With DFT-PBE, we obtain for AgSrOF (space group #129) a minimum optical phonon frequency ω_min at the Γ point (imaginary modes negative) of -169.5 1/cm. With DFT (r2SCAN), we obtain for PbSrZr2O6 (space group Cmmm) a calculated smallest valence-to-conduction band gap at the same k-point of 3.565 eV. With DFT (LDA), we obtain for Sn8SSe4Te3 (space group Pm) (on the lattice of Ge8SSe4Te3) a density of states within about 0.4 eV of the Fermi energy of 0.138 states/eV per atom. Calculations on Ca2VN3 (space group C2/c) (+0.75% biaxial strain in the (001) plane) with hybrid DFT (HSE06) yield a calculated smallest valence-to-conduction band gap at the same k-point of 2.870 eV. With PET-MAD-S 1.6 (machine-learned potential), we obtain for AlGa3Sc3N7 (space group #8) a minimum optical phonon frequency ω_min at the Γ point (imaginary modes negative) of 82.31 1/cm. Calculations on Na2SO (space group P31m) (+1% biaxial strain in the (0001) plane) with PBE+D3(BJ) yield a calculated bandgap of 1.0 eV. With DFT-PBEsol, we obtain for Mo2YKO6 (space group #123) a volume of 12 Å^3/atom. Calculations on Y4LaN5 (space group #166) with PET-MAD-S 1.6 (machine-learned potential) yield a minimum optical phonon frequency ω_min at the Γ point (imaginary modes negative) of 71.90 1/cm. Calculations on Pb2ZrSnO6 (space group Pmm2) (-1% biaxial strain in the (001) plane) with DFT-PBE yield a CBM effective mass of 0.49 m₀. With GW (G0W0@PBE), we obtain for cubic WO3 (+1.5% strain applied along the [111] axis) a calculated bandgap of 0.9 eV. In experiments on unstrained WO3 (monoclinic, P21/c), the band gap is 2.79 eV (powder, sheet-like crystals with predominant {002} facets). Calculations on Ru5Co (space group P-6m2) with DFT-PBEsol yield a mass density of 12.13 g/cc, a mean NN distance of 2.574 Å, a length of lattice vector a of 2.672 Å, a c of 12.49 Å and an average nearest-neighbor distance at the 12-coordinate Co site of 2.601 Å. With PBE+D3(BJ), we obtain for ordered HfS1.8Se0.2 (space group #156) a CBM effective mass of 0.54 m₀. Calculations on Pt5Ni3Ge2Si6 (space group Pm) with PET-OMat-S (machine-learned potential) (remark: without LO-TO splitting) yield a highest phonon wavenumber at q = 0 (without LO–TO splitting) of 426 1/cm. Calculations on Al4TeSeS2 (space group #156) (ε_biax = +0.5% in the (0001) plane) with DFT-PBE yield a calculated smallest valence-to-conduction band gap at the same k-point of 1.231 eV. With DFT-PBEsol, we obtain for Co2NiSi6 (space group P-3m1) (-1.2% biaxial strain in the (0001) plane) (remark: doubtful) an energy difference ΔE with respect to the unstrained lattice of 4.028 meV atom⁻¹. Calculations on ZrSe2 (space group #164) with HSEsol (remark: doubtful: the step to a band edge, which was taken from another method's bands, may not hold here) yield a calculated bandgap of 0.6 eV. Experiment gives it a band gap of 1.18 eV. With DFT-PBEsol, we obtain for Sr3Hf2TaO9 (space group P-3m1) a formation enthalpy of -3.3 eV/atom. With DFT-PBEsol, we obtain for Nb2Ta2Si3Ge (space group #6) (ε_biax = +1.5% in the (001) plane) a calculated bandgap of 0.0 eV. With DFT-PBEsol, we obtain for Co3IrSi4 (space group #146) a length of lattice vector a of 6.342 Å, a c of 7.795 Å, a mass density of 8.833 g/cc and a mean NN distance of 2.326 Å. With DFT-PBE, we obtain for AlScYN3 (space group #156) (same cell size and shape as YScGaN3) a calculated smallest valence-to-conduction band gap at the same k-point of 1.544 eV. With WC, we obtain for NiFe3B2 (space group #42) (ε_biax = +2% in the (001) plane) a density of states within about 0.2 eV of the Fermi energy of 0.814 states/eV per atom, a degree of spin polarisation around EF of -21.79 % and a largest on-site spin moment of 1.915 μB. Calculations on YLa (space group #166) (pressure: 4 GPa) with RPBE yield a calculated bandgap of 0.0 eV. Measurements on YLa (phase not stated) at ambient pressure find a band gap of 0 eV (a metal, no gap). Calculations on NbZrBa2O6 (space group #123) with vdW-DF-C09 yield a density of states within about 0.2 eV of the Fermi energy of 0.217 states/eV per atom. Calculations on Ni2FeMo (space group #47) with DFT-PBEsol yield a formation enthalpy of 0.0 eV/atom.